DFT results

[PET-OMAD-S (machine-learned potential)] As2AuGe (C2/m), under an applied pressure of 10 GPa: mean atomic volume = 17.5 Å³ per atom
[PET-OMat-S (machine-learned potential)] AgMnO2 (C2/m), under biaxial strain of +1% in the (100) plane (remark: not the ground state): mean atomic volume = 13.3 Å³ per atom
[PET-MAD-S 1.6 (machine-learned potential)] CrMoTa4Ti4 (P-1), under biaxial strain of -1.2% in the (001) plane: mean atomic volume = 16.6 Å³ per atom
[r²SCAN] Ga3AlBAs5 (Imm2): mean atomic volume = 20.9 Å³ per atom
[PBEsol] AlCu6Mg (P-6m2): mean atomic volume = 12.3 Å³ per atom
[HSE06] GaMgZn (F-43m): mean atomic volume = 19.4 Å³ per atom
[r²SCAN] BY2 (R-3m): mean atomic volume = 26.7 Å³ per atom
[PBEsol] Be2Cd4SeTe5 (P3m1): mean atomic volume = 29.0 Å³ per atom
[LDA] Na2PbHgCl6 (R3), +1.5% uniaxial strain along [1-100]: mean atomic volume = 24.5 Å³ per atom
[PET-OMat-S+D3(BJ) (machine-learned potential)] GeBr4 (germanium(IV) bromide) (I-42m): mean atomic volume = 35.2 Å³ per atom; vs expt.: GeBr4 (P21/c): volume = 34.68 Å³/atom (93 K, diffraction)
[r²SCAN] C2GeSi5 (Amm2), under an applied pressure of 4.5 GPa: mean atomic volume = 14.6 Å³ per atom
[revTPSS] NbMoAl10 (P312): mean atomic volume = 15.6 Å³ per atom